{"formula": "trigonal SZn", "sg": "P3m1, no. 156", "case": "(10-10) in-plane biaxial strain of -2%", "xc": "PET-OMAD-S (machine-learned potential)", "volume [Å³ per atom]": 18.8, "measured": "unstrained SZn (10-layer polytype, P63mc): volume 19.76 Å³/atom (diffraction)"}
{"formula": "monoclinic Ru3Si4", "sg": "C2/m, no. 12", "xc": "SevenNet-l3i5 (machine-learned potential)", "lowest optical phonon at the zone centre (negative if imaginary) [cm⁻¹]": 66.16}
{"formula": "rhombohedral N7Nb4Ti3", "sg": "R-3m, no. 166", "case": "external pressure of 6 GPa", "xc": "DFT-PBEsol", "density of states within about 0.4 eV of the Fermi level [states/eV per atom]": 0.429}
{"formula": "triclinic Hg2S6SnZn3", "sg": "P1, no. 1", "case": "uniaxial [100] strain of -1.2%", "xc": "DFT-HSE06", "lattice constant a [Å]": 6.645, "lattice constant b [Å]": 7.010, "lattice constant c [Å]": 7.027, "density [g/cm³]": 5.307, "mean distance to the nearest neighbour [Å]": 2.413, "shortest distance from Sn to its first shell of neighbours [Å]": 2.720}
{"formula": "orthorhombic Ga3La2PdRh2", "sg": "Amm2, no. 38", "xc": "PET-MAD-S 1.6 (machine-learned potential)", "bulk modulus [GPa]": 85}
{"formula": "monoclinic AgAu3Sn3", "sg": "Cm, no. 8", "case": "(100) in-plane biaxial strain of +1%", "xc": "DFT-r2SCAN", "lattice constant a [Å]": 13.13, "lattice constant b [Å]": 4.409, "lattice constant c [Å]": 5.652, "density [g/cm³]": 11.20, "mean distance to the nearest neighbour [Å]": 2.788, "shortest distance from Sn to its first shell of neighbours [Å]": 2.724}
{"formula": "orthorhombic S3SeSnV", "sg": "Ima2, no. 46", "case": "(001) in-plane biaxial strain of -1%", "xc": "DFT-HSE06", "density of states within about 0.4 eV of the Fermi level [states/eV per atom]": 0.222, "spin polarisation near the Fermi level [%]": 61.39, "largest spin moment on one atom [μB]": 1.169}
{"formula": "tetragonal AuInPd2", "sg": "P4/mmm, no. 123", "xc": "DFT-PBEsol", "volume [Å³ per atom]": 16.2}
{"formula": "tetragonal AgScSe2", "sg": "P-42_1m, no. 113", "xc": "DFT-PBEsol", "volume [Å³ per atom]": 21.0}
{"formula": "rock-salt VN", "sg": "Fm-3m", "case": "at 8 GPa", "xc": "DFT (LDA)", "volume [Å³ per atom]": 8.1, "measured": "VN (Fm-3m) at ambient pressure: volume 8.77 Å³/atom (diffraction)"}
{"formula": "orthorhombic Ca2Se4Ti", "sg": "Cmmm, no. 65", "xc": "SevenNet-l3i5 (machine-learned potential)", "volume [Å³ per atom]": 27.9}
{"formula": "tetragonal CdGeIn2P4", "sg": "I-42m, no. 121", "xc": "DFT-PBEsol", "volume [Å³ per atom]": 23.7}